| crystal | space group | case | functional | remark | result | experimental value |
|---|---|---|---|---|---|---|
| cubic perovskite RbMnCl3 | - | neutral vacancy on the Cl sublattice, calculated in a cell of 40 atoms | DFT-r2SCAN | doubtful | largest spin moment on one atom 4.407 μB | - |
| CuCoNiO4 | #74 | neutral vacancy on the Co sublattice, calculated in a cell of 28 atoms | DFT-PBEsol | - | largest spin moment on one atom 0.554 μB | - |
| α-TeO2 | #92 | Re at the Te position, 1 in every 8 substituted | DFT-PBEsol | doubtful: the result may have an error that comes from the set-up or the analysis | largest spin moment on one atom 1.493 μB | - |
| Fe | Fm-3m | (111) surface, 5.9 Å film | DFT (LDA) | doubtful | largest spin moment on one atom 0.001 μB | - |
| pyrite-type GeN2 | #205 | Mg at the Ge position, dopant: Mg, 25% | LMBJ | - | largest spin moment on one atom 0.251 μB | - |
| CrSCl | P3m1 | sheet, 2 layers | r2SCAN+rVV10 | - | largest spin moment on one atom 2.919 μB; orbital moment of the most magnetic element -0.013 μB | - |
| ZnMoF6 | #12 | 2D form, thickness of 2 layers | rVV10 | - | largest spin moment on one atom 1.247 μB | - |
| LaCrO4 | P21/c | - | vdW-DF2 | - | largest spin moment on one atom 0.853 μB | - |
| CsFeGaF6 | #149 | - | r2SCAN+rVV10 | - | largest spin moment on one atom 3.606 μB | - |
| GeCu2O4 | #70 | - | DFT-r2SCAN | - | largest spin moment on one atom 0.687 μB | GeCu2O4 (I41/amd): ordered moment = 0.89 μB (for Cu, roughly, at 2 K, by neutron diffraction, on a powder) |
| BiFeO3 | #167 | - | SCAN | - | largest spin moment on one atom 4.165 μB | BiFeO3 (R3c): ordered moment = 3.8 μB (for Fe, approximate) |
| Tl2MnSnTe4(100) slab | #121 | film thickness 12.6 Å | DFT-PBEsol | not the ground state | largest spin moment on one atom 4.274 μB | - |
| Co2GaGe(110) slab | #225 | film thickness 4.0 Å | HSE12s | doubtful | largest spin moment on one atom 1.923 μB | - |
| K2NaCrF6(110) slab | #225 | film thickness 11.7 Å | DFT-PBEsol | - | largest spin moment on one atom 2.488 μB | - |
| TlGeVCl6 | #149 | - | r2SCAN+rVV10 | - | largest spin moment on one atom 1.871 μB | - |
| MgMn2P2O8F2 | #2 | - | r2SCAN+rVV10 | - | largest spin moment on one atom 3.472 μB | - |